Simulation summary

With GGA-PBE, we obtain for Sn2Si3C2Ge3 (R3m) (under biaxial strain of +1.2% in the (0001) plane) a volume per atom of 20.4 Å^3/atom.

Calculations on SnSiO4 (P-421m) (lattice fixed to that of SnGeO4) with GGA-PBEsol yield a direction-averaged hole mass mh (harmonic mean) of 1.614 m0, a Hill-averaged shear modulus GH of 101.8 GPa, a polycrystalline Young's modulus (Hill) of 245.2 GPa, an elastic constant C11 of 196.2 GPa and an elastic constant C12 of 59.07 GPa.

With PBE+U, we obtain for EuY3Pd4Ge4 (Pmmn) an a-axis lattice constant of 4.443 Å, a unit-cell parameter b of 14.13 Å and a lattice constant c of 7.721 Å.

With PBE+D3(BJ), we obtain for Sr3Fe2O5Br2 (I4/mmm) a volume per atom of 16.4 Å^3/atom. In the lab, it shows a volume of 16.56 Å³/atom (diffraction).

Calculations on MgCd2ZnO4 (P3m1) (under biaxial strain of +2.4% in the (10-10) plane) with GGA-PBEsol yield a strain energy of 6.867 meV atom⁻¹ and an average in-plane stress (σxx + σyy)/2 (tensile > 0) of 3.471 GPa.

Calculations on an isolated sheet of tungsten(IV) telluride with LDA yield a conduction band minimum below the vacuum level of 3.71 eV.

Calculations on lithium hexafluorostannate (P-31m) (-0.5% [11-20] uniaxial strain) with GGA-PBE yield an εs of 7.9.

Calculations on marcasite-type ruthenium diphosphide with HSE06 yield a calculated Eg (direct) of 1.796 eV.